CdI2 (R-3m): theory against experiment

Lattice constant a
- calculated, HSE06+D3: 4.274 Å
- experiment: 4.24 Å (diffraction)

Lattice constant c
- calculated, HSE06+D3: 105.8 Å
- experiment: 102.53 Å (diffraction)

Volume
- calculated, rVV10: 36.56 Å³/atom
- calculated, PET-OMat-S+D3(BJ) (machine-learned potential): 35.73 Å³/atom
- calculated, r²SCAN+D3(BJ): 36.21 Å³/atom
- calculated, r²SCAN+rVV10: 35.89 Å³/atom
- calculated, r²SCAN+D3(BJ)-ATM: 36.54 Å³/atom
- calculated, HSE06+D3: 34.26 Å³/atom
- experiment: 35.47 Å³/atom (diffraction)